According to MACE-MPA-0 (machine-learned potential), Ta6GeSi (Pm-3) has a v_L (polycrystal) of 5.020 km/s, a speed of sound (shear waves, polycrystal) of 2.615 km/s and a Debye characteristic temperature from elastic data of 342.7 K.

At the rev-vdW-DF2 level, Al6NbTi (C2/m, No. 12) shows a formation energy of -0.41 eV per atom.

At the DFT-LDA level, In2ScYN4 (Cm, No. 8) (+1% isotropic strain within the (100) plane) shows a total energy per atom referenced to zero strain of 3.059 meV atom⁻¹ and an average in-plane stress (tensile positive) of 3.884 GPa.

According to PET-OMat-S (machine-learned potential), PdPtFeMn (Pmmm, No. 47) (remark: not the ground state) has a compression modulus of 143 GPa.

According to HSEsol, GePb2O6 (C222, No. 21) has a theoretical smallest direct gap of 2.017 eV.

At the GGA-PBE level, GaCd3 (R-3m, No. 166) shows an average volume per atom of 21.9 A^3/atom.

At the SevenNet-0 (machine-learned potential) level, MoSiO4 (Cmmm, No. 65) shows an arithmetic mean of the Voigt and Reuss shear moduli of 81.05 GPa, an E_Hill of 218.0 GPa, a highest phonon frequency at q = 0 for the cell used in the calculation of 834.8 cm^-1, a Poisson's ratio from the Hill-averaged bulk and shear moduli of 0.345, a v_L (polycrystal) of 8.029 km/s and a speed of sound (shear waves, polycrystal) of 3.909 km/s.

According to GGA-PBEsol, Mo2WN3 (P-6m2, No. 187) (-1% isotropic strain within the (11-20) plane) has an average volume per atom of 9.7 A^3/atom.

At the r²SCAN level, C15 Zn2Hf shows a v_L (polycrystal) of 4.475 km/s, a speed of sound (shear waves, polycrystal) of 2.536 km/s and a Debye characteristic temperature from elastic data of 332.2 K. In experiments on it, the Debye temperature is 289 K (calorimetric, low-temperature thermal measurement).

According to GGA-PBEsol, WVN2 (Imm2, No. 44) (-1% isotropic strain within the (010) plane) has a longest N bond length in the first coordination shell of 2.110 angstrom and a strain perpendicular to the (010) plane of 0.451 %.

At the GGA-PBE level, Al3NiTb (Pnma, No. 62) (remark: 4f levels left out) shows a theoretical k-mesh bandgap (can be wider than the actual bandgap, values under 0.1 eV given as 0) of 0.00 eV.

At the LAK level, Mn3PrC2 (P6/mmm, No. 191) (remark: doubtful) shows a theoretical energy gap of 0.00 eV.

At the PET-OMat-S (machine-learned potential) level, LaPd2Si3 (P6/mmm) shows an average volume per atom of 17.5 A^3/atom.

At the r²SCAN level, PbSi2C3 (P6_3mc, No. 186) shows a compression modulus of 169 GPa.

At the PET-OMAD-S (machine-learned potential) level, a sheet of Sb2TaNbS8 (remark: without LO-TO splitting) shows a top zone-centre optical mode of 339 cm^-1.

At the GGA-PBE level, ZnCd6SeTe6 (Cm, No. 8) shows an effective mass of electrons of 0.05 m_e.

According to GGA-PBE, ordered Ge1.5Sn1.5N4 (P-6, No. 174) (+2.4% isotropic strain within the (0001) plane) has an average volume per atom of 15.3 A^3/atom.

At the GGA-PBEsol level, cubic PSN shows a density of 8.114 g/cm³, an average nearest-neighbor distance of 2.164 angstrom, a lattice parameter along the a axis of 8.096 angstrom and an average nearest-neighbor distance at the 6-coordinate Sc site of 2.070 angstrom.

According to PET-OMat-S+D3(BJ) (machine-learned potential), WMoS2Se2 (P3m1) (-3.6% biaxial strain in the (0001) plane) has an average volume per atom of 17.6 A^3/atom.

At the AM05 level, MoNbN2 (P3m1, No. 156) shows an average volume per atom of 10.2 A^3/atom.

According to PET-OMAD-S (machine-learned potential), ordered In0.5Ga1.5O3 (R3, No. 146) (remark: without LO-TO splitting) has a top zone-centre optical mode of 644 cm^-1.

According to PBE+D3(BJ), tritin tetranitride (Sn3N4) (P31c, No. 159) has an effective mass of electrons of 0.12 m_e.

At the PET-OMat-S (machine-learned potential) level, IrBC (P63mc) shows a formation energy of 0.34 eV per atom.

At the WC level, HfTi3O8 (C2/m) (-1.5% uniaxial strain along [001]) shows an effective mass of electrons of 0.91 m_e.

At the GGA-PBE level, FeTaGe (Pnma, No. 62) shows a theoretical k-mesh bandgap (can be wider than the actual bandgap, values under 0.1 eV given as 0) of 0.00 eV.

According to GGA-PBEsol, NaGe5 (P-421m) (+2% uniaxial strain along [110]) (remark: doubtful) has a total energy per atom referenced to zero strain of 3.206 meV atom⁻¹.

At the GGA-PBEsol level, ZnEuSi (Immm, No. 71) shows a density of states within about 0.2 eV of the Fermi energy of 1.710 states/eV per atom, an electron spin polarization in an energy window around E_F of 90.01 % and a largest atomic spin magnetic moment of 6.499 μ_B.

According to GGA-PBEsol, ilmenite-type zinc tin trioxide (+3% biaxial strain parallel to (0001), zero out-of-plane strain) has a lowest ω_opt(Γ) (< 0 if imaginary) of 88.50 cm^-1.

At the GGA-PBEsol level, LaScO3 (R3c, No. 161) shows an average volume per atom of 13.2 A^3/atom. Experiment gives LaScO3 (Pnma) a volume of 13.31 Å³/atom (diffraction).

At the r²SCAN level, VNbTi2N4 (C2/m, No. 12) (-0.8% isotropic strain within the (100) plane) shows an average volume per atom of 9.6 A^3/atom.

At the r²SCAN+D3(BJ) level, trigonal elemental selenium (P3_221, No. 154) shows a density of 4.854 g/cm³, an average nearest-neighbor distance of 2.384 angstrom, a cell parameter along the c axis of 5.021 angstrom and a shortest interatomic distance involving Se of 2.384 angstrom. In the lab, Se (P3221) shows a density of 4808 kg/m³ (γ, hexagonal) and a = 4.36, c = 4.95 Å (gray, 298 K).

According to RPBE, CrZn2Ge2 (Imm2, No. 44) (remark: doubtful) has an average volume per atom of 19.4 A^3/atom.